Calculated properties

CaRu2Ge2 (I4/mmm), neutral vacancy on the Ge sublattice, supercell of 25 atoms / optB86b-vdW / near-Fermi-level density of states (DOS, window half-width ≈ 0.4 eV): 0.676 states/eV per atom
ZrGaH3 (C2/c), F substituting for H (next to 2 Ga, 2 H and 1 Zr), 1 in 18 / DFT (LDA) / near-Fermi-level density of states (DOS, window half-width ≈ 0.4 eV): 0.203 states/eV per atom
TaNb2N3 (P-6m2), neutral O interstitial defect, biaxial ε∥ = +1.5% on (0001), 24 atoms/cell / DFT-PBEsol / near-Fermi-level density of states (DOS, window half-width ≈ 0.4 eV): 0.073 states/eV per atom
RuNbO4 (Cmmm) / DFT (LDA) / near-Fermi-level density of states (DOS, window half-width ≈ 0.4 eV): 0.665 states/eV per atom
Mn5Si3-type Ti5Si3, substitutional Ge impurity at the Si site, doped with 16.7% germanium / DFT-PBE / near-Fermi-level density of states (DOS, window half-width ≈ 0.4 eV): 0.694 states/eV per atom
Re2N (P6_3/mmc), substitutional O impurity at the N site, 1 out of 8 / DFT-PBEsol / near-Fermi-level density of states (DOS, window half-width ≈ 0.4 eV): 0.380 states/eV per atom
Cu2Al3 (P-3m1) / DFT (r2SCAN) / near-Fermi-level density of states (DOS, window half-width ≈ 0.4 eV): 0.248 states/eV per atom
Nb3CP2 (R32), substitutional As impurity at the P site, 1 out of 8 / DFT (r2SCAN) (remark: doubtful) / near-Fermi-level density of states (DOS, window half-width ≈ 0.4 eV): 0.584 states/eV per atom
RhAl3 (Pm-3m), neutral H interstitial defect, supercell of 32 atoms / DFT-PBEsol / near-Fermi-level density of states (DOS, window half-width ≈ 0.4 eV): 0.328 states/eV per atom
BaMoP2O8 (C2/m) / DFT-PBE / near-Fermi-level density of states (DOS, window half-width ≈ 0.4 eV): 0.240 states/eV per atom / DOS spin polarization near EF: 99.83 % / maximum site-projected spin moment: 1.051 μ_B; vs observed: ordered moment = 1.42 μB (monoclinic yavapaiite-type, for Mo, 1.5 K, neutron powder diffraction)
TiVI6 (P-31m), neutral C interstitial defect, supercell of 24 atoms / DFT-PBE / near-Fermi-level density of states (DOS, window half-width ≈ 0.4 eV): 0.539 states/eV per atom / DOS spin polarization near EF: 59.93 % / cell spin magnetic moment: 6.609 μ_B / maximum site-projected spin moment: 2.328 μ_B
YCu (Pm-3m) / rVV10 / near-Fermi-level density of states (DOS, window half-width ≈ 0.4 eV): 0.758 states/eV per atom / Hill shear modulus: 34.52 GPa / isotropic Young's modulus in the Voigt–Reuss–Hill (VRH) scheme: 89.48 GPa / elastic stiffness c11: 116.7 GPa / elastic stiffness c12: 51.26 GPa / elastic stiffness c44: 35.80 GPa; vs observed: C11 = 116 GPa, C12 = 48.4 GPa (300 K, experiment quoted from Morris et al. 2004), C44 = 31.9 GPa
Hf2CO (R-3m), substitutional N impurity at the C site, doped with 14.3% nitrogen / DFT (LDA) / near-Fermi-level density of states (DOS, window half-width ≈ 0.4 eV): 0.276 states/eV per atom
TiRhCu2Al8 (P422), neutral O interstitial defect, supercell of 24 atoms / DFT (LDA) / near-Fermi-level density of states (DOS, window half-width ≈ 0.4 eV): 0.424 states/eV per atom
SnSi2Ge3 (P3m1), P substituting for Ge (next to 1 Ge and 3 Sn), 1 in 12 / DFT (LDA) (remark: doubtful) / near-Fermi-level density of states (DOS, window half-width ≈ 0.4 eV): 0.156 states/eV per atom
NiSi2 (Fm-3m), Fe substituting for Ni, 1 in 8 / DFT-PBEsol / near-Fermi-level density of states (DOS, window half-width ≈ 0.4 eV): 0.223 states/eV per atom
ThCr2Si2-type LaPd2As2, substitutional Cu impurity at the Pd site, 1 out of 10 / r²SCAN+SOC / near-Fermi-level density of states (DOS, window half-width ≈ 0.4 eV): 0.316 states/eV per atom
Sr6Ca3La5 (Pm) / DFT-PBEsol / near-Fermi-level density of states (DOS, window half-width ≈ 0.4 eV): 1.597 states/eV per atom / mixing energy relative to Sr3Ca4 and Sr3La4 in the R3m structure: 56.24 meV per atom
WMo (Pmm2), Zr substituting for W (site 3 of 4), 1 in 16 / DFT-PBEsol / near-Fermi-level density of states (DOS, window half-width ≈ 0.4 eV): 0.515 states/eV per atom
TaRhCo2 (P4/mmm) / DFT-PBEsol / near-Fermi-level density of states (DOS, window half-width ≈ 0.4 eV): 0.944 states/eV per atom
Nb3WSi8 (Immm), neutral vacancy on the Nb sublattice (site 1 of 2), supercell of 36 atoms / DFT (r2SCAN) / near-Fermi-level density of states (DOS, window half-width ≈ 0.4 eV): 0.343 states/eV per atom
NbWS2Te2 (P-6m2), neutral antisite W on the Te sublattice, supercell of 24 atoms / r²SCAN+rVV10 / near-Fermi-level density of states (DOS, window half-width ≈ 0.4 eV): 0.323 states/eV per atom
NbWSe2Te2 (P-6m2) / vdW-DF (remark: doubtful) / near-Fermi-level density of states (DOS, window half-width ≈ 0.4 eV): 0.488 states/eV per atom
HfMoN2 (P-6m2), neutral antisite Hf on the Mo sublattice, supercell of 36 atoms / DFT-PBEsol / near-Fermi-level density of states (DOS, window half-width ≈ 0.4 eV): 0.467 states/eV per atom